DFT results

HSE06 run on monoclinic InGaSSe2 [#9], -1.5% equibiaxial strain in (010) finished: calculated smallest direct gap = 2.122 eV
HSE06 run on Y3AsTe2 [P-3m1], +1.5% biaxial strain in the (0001) plane, other dimensions held finished: calculated energy band gap = 0.00 eV
MS1 run on rhombohedral In4BP5 [#160] finished: volume per atom = 23.2 Å³ per atom
rVV10 run on tetragonal WOCl4 (tungsten tetrachloride oxide) [#79], -0.5% equibiaxial strain in (001) finished: volume per atom = 22.9 Å³ per atom; vs observed: unstrained WOCl4 (I4): volume = 23.94 Å³/atom (diffraction)
HSE06 run on orthorhombic Ta2O5 (ditantalum pentoxide) [#65], [100]–[010] shear strain: +3.6% finished: calculated energy band gap = 3.72 eV; vs observed: unstrained Ta2O5 (phase not stated): band gap = 4.2 eV (300 K)
r2SCAN+D3(BJ)-ATM run on orthorhombic K2OsO2Br2Cl2 [#69] finished: volume per atom = 24.6 Å³ per atom
PBEsol run on tetragonal La3Ga2 [#139], -1.5% equibiaxial strain in (001) finished: volume per atom = 26.7 Å³ per atom
r²SCAN run on tetragonal Ag5SnSb [#123] finished: electronic DOS in a window of about ±0.2 eV centered on the Fermi energy = 0.285 states/eV per atom